Computed values

When a (001)-oriented film of ScS (thickness of about 8 Å, with substitution of the outermost Sc by In) is calculated with LDA, the density of states within about 0.2 eV of the Fermi level is 0.898 states/eV per atom. We ran r2SCAN+rVV10 on S substituting for As (next to 6 Ir and 3 Sc) in ScIrAs (P-62m) (16.7% S) and found that its density of states within about 0.4 eV of the Fermi level is 0.382 states/eV per atom. When F_{O} (next to 1 Hf and 1 Zr) in HfZr3O8 (I-42m) (sublattice concentration 1/16) is calculated with revPBE (remark: doubtful: the moment doesn't fit the electron count, so bands are partly filled on this k-mesh), the net spin moment of the cell is 0.535 μB and the largest spin moment on one atom is 0.078 μB. We ran PBE on the (110) surface of zinc-blende CdS (F-43m) (12.6 Å film) and found that its surface energy is 0.35 J/m2. When As_{S} (site 3 of 4) in GeSb2S4 (R3m) (sublattice concentration 1/16) is calculated with LDA, the substitution energy is 0.87 eV. When a (100)-oriented LiP5 surface (Pna21) (slab thickness = 15.7 Å) is calculated with LDA (remark: doubtful: it includes the strain energy of another functional's geometry), the surface energy is 0.83 J/m2. We ran PBE+D3(BJ) on TaW2ZrSeS7 (Pm) and found that its volume is 19.0 Å³/atom. We ran MACE-MPA-0 (machine-learned potential) on MgTiO3 (P4mm) and found that its volume is 13.1 Å³/atom. When MgTiO3 (R-3) is measured, the volume is 10.26 Å³/atom (diffraction). When a two-dimensional crystal of GeC (P-6m2) (2-layer-thick film) is calculated with HSE06@PBE (remark: doubtful), the electron affinity is 2.58 eV. We ran LDA on neutral V_{B} in NaPt3B (P6/mmm) (30 atoms/cell) and found that its density of states within about 0.4 eV of the Fermi level is 0.361 states/eV per atom. We ran r2SCAN on a neutral Te-on-Sc antisite (12-fold site) in Sc6GaTe2 (P-62m) (27-atom cell, from the pure elements) (remark: doubtful: it includes the strain energy of another functional's geometry) and found that its formation energy is 0.44 eV. When the (010) surface of Hg2Zn3S4Se (Imm2) (7.9 Å film) is calculated with PBEsol, the surface energy is 0.35 J/m2.